Computed values

At the r²SCAN+rVV10 level, LiLa2FeO6 [R-3, #148] (remark: not the ground state) shows a largest spin moment on one atom of 2.438 μB.

At the HSE06 level, a (100)-oriented Sr2Cu2CoO2S2 surface [I4/mmm, #139] (5.7-Å-thick slab) shows a largest spin moment on one atom of 2.544 μB.

According to HISS, ordered Hf0.5Ti0.5I3 [P-31m, #162] (remark: doubtful: the cells may differ in a second way, such as a distortion that only some of them made, so their differences needn't come from the stated change) has a largest spin moment on one atom of 0.709 μB.

At the PBEsol level, the (110) surface of Ba2TbSbO6 [Fm-3m] (8.9 Å film) (remark: doubtful: the run may have ended in a false, metastable or unconverged electronic or spin state) shows a largest spin moment on one atom of 5.905 μB.

According to r²SCAN, nitrogen incorporated on the oxygen sublattice (site 2 of 6) in TaNbO5 [C2, #5] (doped with 5% nitrogen) (remark: doubtful) has a largest spin moment on one atom of 0.551 μB.

According to HISS, perovskite LaVO3 [Pnma, #62] (remark: not the ground state) has a largest spin moment on one atom of 1.630 μB. In experiments on it, the ordered moment is 1.3 μB (distorted perovskite, for V, neutron scattering).

At the PBEsol level, AgNi2AsO6 [R3] shows a largest spin moment on one atom of 1.394 μB.

According to HSE06, a (110)-oriented slab of Mg2Sc2MnS6 (~10 Å thick, indexed on the ordered crystal's axes) has a largest spin moment on one atom of 4.444 μB.

At the HSE06 level, the (100) surface of Ba2Fe2OSe2F2 [I4/mmm] (4.1 Å film) shows a largest spin moment on one atom of 3.455 μB.

At the PBEsol+SOC level, Cs2NaMnH6 [P-3m1, #164] shows a largest spin moment on one atom of 2.079 μB and a largest orbital moment on one atom, in size of 0.013 μB.

At the HISS level, Fe2HfF8 [I-42m, #121] shows a largest spin moment on one atom of 3.617 μB.

At the PBEsol level, a (100)-oriented Rb2CrCl4 surface [I4/mmm, #139] (5.0-Å-thick slab) shows a largest spin moment on one atom of 3.467 μB.

At the r²SCAN+rVV10 level, CrMoF6 [R-3] shows a largest spin moment on one atom of 2.626 μB.

At the TM level, double perovskite Ca2FeOsO6 [P21/c] (remark: doubtful) shows a largest spin moment on one atom of 1.030 μB.

At the PBEsol level, a (010)-oriented Sr2CoReO6 surface [P21/c, #14] (8.3-Å-thick slab) (remark: not the ground state; doubtful) shows a largest spin moment on one atom of 2.126 μB.

At the WC level, ReSi11N16 [P1, #1] shows a largest spin moment on one atom of 0.362 μB.

According to mTASK, KH3Cu2S2O10 [C2/m, #12] has a largest spin moment on one atom of 0.737 μB.

According to r²SCAN, a (110)-oriented VInF3 surface [C2/m, #12] (11.1-Å-thick slab) has a largest spin moment on one atom of 2.018 μB.

According to HSE06, VWO5 [P1, #1] has a largest spin moment on one atom of 1.008 μB.

According to MS0, a neutral lithium antisite on the antimony site in NaLi2Sb [Fm-3m, #225] (32-site supercell) has a largest spin moment on one atom of 0.034 μB.

According to r²SCAN, a (010)-oriented MgVO3 surface [Cmcm, #63] (5.1-Å-thick slab) has a largest spin moment on one atom of 0.763 μB.

According to WC, K2H2VOF5 [C2/c, #15] has a largest spin moment on one atom of 1.805 μB.

According to r²SCAN, rhodium incorporated on the copper sublattice in delafossite YCuO2 [R-3m, #166] (doped with 25% rhodium) (remark: doubtful: differences from other cells or methods may come from unequal k-meshes, smearings or other settings) has a largest spin moment on one atom of 1.380 μB.

According to MN15-L, mercury incorporated on the silver sublattice in NaAgC2N2 [R-3m, #166] (sublattice concentration 1/4) has a largest spin moment on one atom of 0.058 μB.

According to HSE06, MnPt7Ge2Bi2 [I4/mmm, #139] has a largest spin moment on one atom of 4.345 μB.

At the r²SCAN level, SrCoAsO6 [P312, #149] shows a largest spin moment on one atom of 1.337 μB.

According to HSEsol, InSnCrF6 [P3, #143] has a largest spin moment on one atom of 2.871 μB.

According to MS1, Ca3FeN3 [Cmcm, #63] has a largest spin moment on one atom of 2.168 μB.

At the HSE06 level, a (11-20)-oriented NiAgF2 surface [R-3m, #166] (7.3-Å-thick slab) shows a largest spin moment on one atom of 1.788 μB.

According to LDA+U, CrGe2F6 [P-1, #2] has a largest spin moment on one atom of 3.816 μB.

According to HISS, a (11-20)-oriented Eu2PI surface [R-3m, #166] (4.3-Å-thick slab) has a largest spin moment on one atom of 6.920 μB.

According to HSEsol, a neutral Pb vacancy in a sheet of BaPbI (24-atom cell) has a largest spin moment on one atom of 0.187 μB.